First-principles data

[r²SCAN+D4] Se4O12 (space group I-4): magnetization M = 0.0 Bohr magnetons per atom
[HSE06] thallium bismuth fluoride (TlBiF6) (space group No. 225): computed direct band gap = 2.69 eV
[r²SCAN+rVV10] PbFCl-type lead fluoroiodide: crystal density = 7.43 g/cm^3, E_hull (compound itself excluded from the hull) = -15 meV/atom, crystal binding energy relative to isolated atoms = 3.50 eV per atom
[the learned potential PET-OMATPES, at its own relaxed structure and not DFT's] CoAcO3 (space group Imma): volume V after geometry optimisation with a machine-learned force field = 11.82 A^3/atom, formation energy from a machine learning potential at its own optimized geometries = -2.531 eV per atom, formation energy with respect to competing phases, with relaxations and energies from the same ML interatomic potential = -79 meV/atom
[r²SCAN+rVV10] Sr2ScOsO6 (space group P21/c): computed direct band gap = 0.91 eV
[r²SCAN+U+rVV10] Mn2(PO4)(OH)·5H2O (space group P1): magnetization M = 0.0 Bohr magnetons per atom
[r²SCAN+U] actinium nickel manganese oxide (Ac2NiMnO6) (space group No. 123): crystal density = 9.06 g/cm^3, E_hull (compound itself excluded from the hull) = 45 meV/atom, DOS(E_F) = 0.09 per eV per atom
[r2SCAN] calcium copper zinc phosphide (Ca2CuZn2P3) (space group No. 194): magnetization M = 0.0 Bohr magnetons per atom
[HSE06] BiAsO4 (space group I41/amd): computed direct band gap = 4.93 eV
[r2SCAN] K2Mg(CO3)2 (space group R-3m), no spin: bulk modulus = 64 GPa [lab value: K2Mg(CO3)2 (R-3m): bulk modulus 57 GPa (single crystal, synchrotron single-crystal XRD in a diamond-anvil cell)]
[r2SCAN] copper vanadium oxide (CuVO2) (space group No. 194): crystal density = 5.52 g/cm^3, E_hull (compound itself excluded from the hull) = 120 meV/atom, crystal binding energy relative to isolated atoms = 5.42 eV per atom
[r²SCAN+U, with Eu²⁺ and U = 5 eV] LiEuAlH6 (space group F-43m): position of the lowest unoccupied 4f level (r2SCAN+U) = 9.6 eV, position of the highest occupied 4f level (r2SCAN+U) = -0.8 eV